First-principles data

According to SCAN+rVV10, Al5Ti2Zr in I4/mmm has a density of states within about 0.2 eV of the Fermi energy of 0.475 states/eV per atom.

According to r2SCAN+D3(BJ)-ATM, BeK4P2 in R-3m has a highest Gamma-point phonon wavenumber of the calculated cell of 883.0 cm-1.

According to mBJ, zircon-type ZrSiO4 (-1% (110) biaxial strain) has a computed band gap of 5.69 eV. Experimentally, unstrained ZrSiO4 (I41/amd) has a band gap of 7.1 eV (estimate from synchrotron-excited luminescence spectra).

According to PBEsol, galena (lead sulfide) in Fm-3m (-1% (111) biaxial strain) (remark: without LO-TO splitting) has a maximum zone-center phonon frequency (no LO-TO splitting) of 81 cm-1. When unstrained PbS (Fm-3m) is measured, the highest zone-centre phonon is 65 cm⁻¹ (at 300 K).

At the LDA level, Ga2N4SnZn in I-42m (in the unit cell of ZnGa2GeN4) shows a computed band gap of 1.39 eV.

At the PET-MAD-S 1.6 (machine-learned potential) level, F4NbRb2 in I4/mmm shows a wavenumber of the lowest-lying optical phonon at the Brillouin zone centre (negative if imaginary) of -33.69 cm-1.

According to revTPSS, Hf2NiAu in P4mm has a density of states within about 0.2 eV of the Fermi energy of 0.613 states/eV per atom and an average electron speed at the Fermi level of 3.887 10⁵ m/s.

According to r2SCAN+rVV10, Br6KNaPb2 in R3 (+0.8% [1-100] uniaxial strain) has a computed band gap of 3.14 eV.

At the r2SCAN level, Ca2N2S in C2/c (-0.8% [010] uniaxial strain) shows a distance from Ca to its farthest first-shell neighbor of 2.875 angstrom and a ⟨ε_⊥⟩ of 0.188 %.

According to evGW@r2SCAN, BrCl3Sb4Se4 in P3m1 (-2.4% [1-100] uniaxial strain) has a computed lowest direct band-gap energy E_dir of 1.661 eV.

According to r2SCAN, LaCo2Ga5 in Immm has a density of states within about 0.4 eV of the Fermi energy of 0.530 states/eV per atom.

According to rMS-RPBEl, L12 Fe3Ga has a density of states within about 0.2 eV of the Fermi energy of 0.412 states/eV per atom, an average electron speed at the Fermi level of 3.189 10⁵ m/s, a spin polarization near the Fermi level of -57.43 % and a largest atomic spin magnetic moment of 2.431 μ_B. In experiments on Fe3Ga (Fm-3m), the ordered moment is 2.5 μB (for Fe).

At the r2SCAN+D3(BJ) level, zirconium trisulfide in P21/m (+0.75% [100] uniaxial strain) (remark: without LO-TO splitting) shows a maximum zone-center phonon frequency (no LO-TO splitting) of 543 cm-1. Measurements on unstrained ZrS3 (ZrSe3 type, P21/m) find a highest zone-centre phonon of 530 cm⁻¹ (Ag mode, S-S pair stretch, Raman).

According to HISS, LaO8V2Y in I-4 has a computed band gap of 5.13 eV.

According to r2SCAN, HfMgO6Sc2 in R3 (remark: without LO-TO splitting) has a maximum zone-center phonon frequency (no LO-TO splitting) of 676 cm-1.

According to SCAN+rVV10, HfMgN2 in P3m1 has a cell volume per atom of 12.2 A^3/atom.